Simulation summary

Q: What does r2SCAN+rVV10 give for Ge7 Pb1 Te8 in R3m, no. 160?
A: The V/N is 28.4 Å³ per atom.

Q: What does HSEsol give for kesterite Cu2ZnGeS4 in I-4?
A: The V/N is 18.2 Å³ per atom.

Task: estimate the r2SCANh result for Ba1 Li1 Nb1 S4 in I$\bar{4}$, no. 82.
Answer: V/N 27.1 Å³ per atom

Q: What does DFT (r2SCAN) give for ScCrN2 in R-3m?
A: The V/N is 10.0 Å³ per atom.

Q: What does DFT (PBEsol) give for Co2 Nb1 Sn2 Zr1 in P$\bar{4}$m2, no. 115?
A: The V/N is 17.9 Å³ per atom.

Task: estimate the r2SCANh result for Te1 Zn1 in F$\bar{4}$3m, no. 216.
Answer: V/N 28.6 Å³ per atom
When Te1 Zn1 (F-43m) is measured, the volume is 28.22 Å³/atom (diffraction).

Q: What does DFT (PBE) give for AgBrCl4 in C2221?
A: The V/N is 39.5 Å³ per atom.

Task: estimate the DFT (r2SCAN) result for Ba1 I5 Li4 in P4/nmm, no. 129.
Answer: V/N 31.9 Å³ per atom

Task: estimate the r2SCAN+U result for Mn5O8(OH)2 in Cm.
Answer: V/N 8.9 Å³ per atom

Q: What does DFT (r2SCAN) give for B1 Na1 O4 Si1 in P6$_3$, no. 173 (nonmagnetic calculation)?
A: The V/N is 10.2 Å³ per atom.
As measured, B1 Na1 O4 Si1 (P21/c) has a volume of 10.20 Å³/atom (diffraction).

Q: What does r2SCAN+rVV10 give for MgMn4Te5 in P63/mmc?
A: The V/N is 24.6 Å³ per atom.

Q: What does HSE06+D3 give for Al4 As2 S1 Si1 in I$\bar{4}$2m, no. 121?
A: The V/N is 21.5 Å³ per atom.

Q: What does DFT (PBE) give for Cr1 F3 in R$\bar{3}$c, no. 167?
A: The V/N is 12.6 Å³ per atom.

Task: estimate the DFT (PBE) result for HfTi2Mo2 in I4/mmm.
Answer: V/N 17.3 Å³ per atom

Q: What does DFT (r2SCAN) give for η-MoC in P63/mmc?
A: The V/N is 10.3 Å³ per atom.

Q: What does r2SCAN+U give for Na2CrSiO4 in P4/nmm?
A: The V/N is 13.6 Å³ per atom.